Calculated properties

## Co<sub>2</sub>C (Pbcn)
HSEsol results
average DOS within approximately ±0.4 eV of the Fermi level: 0.555 states/eV per atom

## VTi<sub>4</sub>S<sub>6</sub>Se<sub>4</sub> (P3m1), at the lattice parameters of VSn<sub>4</sub>S<sub>6</sub>Se<sub>4</sub>
HSE06 results
average DOS within approximately ±0.4 eV of the Fermi level: 0.136 states/eV per atom
electron spin polarization in an energy window around E<sub>F</sub>: 56.37 %
maximum local spin moment: 1.852 Bohr magnetons

## CoPd<sub>2</sub>IrGe<sub>8</sub> (C2)
PBEsol results
average DOS within approximately ±0.4 eV of the Fermi level: 0.315 states/eV per atom

## ZrSnPtSe3Te3 (Cm), +0.8% biaxial strain in the (100) plane
rVV10 results
average DOS within approximately ±0.4 eV of the Fermi level: 0.309 states/eV per atom
E<sub>strain</sub>: 0.972 meV/atom
mean in-plane stress σ<sub>∥</sub> (positive = tensile): 0.733 GPa

## Sc<sub>7</sub>P<sub>3</sub> (P6<sub>3</sub>mc)
PBEsol results
average DOS within approximately ±0.4 eV of the Fermi level: 0.996 states/eV per atom

## TiRhCoGa (I-4m2)
HSE06 results
average DOS within approximately ±0.4 eV of the Fermi level: 0.243 states/eV per atom
maximum local spin moment: 1.666 Bohr magnetons

## BaAlAsPO8 (P3m1), +1.8% shear strain between [1-100] and [0001]
HSE06 results
average DOS within approximately ±0.4 eV of the Fermi level: 0.436 states/eV per atom
E<sub>strain</sub>: -0.179 meV/atom
shear stress τ: 0.130 GPa

## Ni2Ru2MoTaSi6 (Cm, monoclinic)
LAK results
average DOS within approximately ±0.4 eV of the Fermi level: 0.362 states/eV per atom

## Pt<sub>2</sub>Al (Pnma), under biaxial strain of +1.2% in the (010) plane
r2SCAN results
average DOS within approximately ±0.4 eV of the Fermi level: 0.349 states/eV per atom
E<sub>strain</sub>: 3.598 meV/atom
mean in-plane stress σ<sub>∥</sub> (positive = tensile): 3.107 GPa

## Zn<sub>2</sub>V<sub>3</sub>MnO<sub>8</sub> (R-3m), under biaxial strain of -1.5% in the (0001) plane
BEEF-vdW results
average DOS within approximately ±0.4 eV of the Fermi level: 0.516 states/eV per atom
electron spin polarization in an energy window around E<sub>F</sub>: 80.49 %
maximum local spin moment: 3.837 Bohr magnetons

## MnSiN<sub>2</sub> (R-3m), at the lattice parameters of MnCN<sub>2</sub>
vdW-DF-C09 results
average DOS within approximately ±0.4 eV of the Fermi level: 0.418 states/eV per atom
maximum local spin moment: 2.979 Bohr magnetons

## Ca<sub>2</sub>RuO<sub>4</sub> (Cmce)
PBEsol results
average DOS within approximately ±0.4 eV of the Fermi level: 0.413 states/eV per atom
electron spin polarization in an energy window around E<sub>F</sub>: -11.81 %
maximum local spin moment: 0.816 Bohr magnetons
experimental value: Ca2RuO4 (S-Pbca (insulating)): ordered moment = 1.3 μB (for Ru, neutron powder diffraction)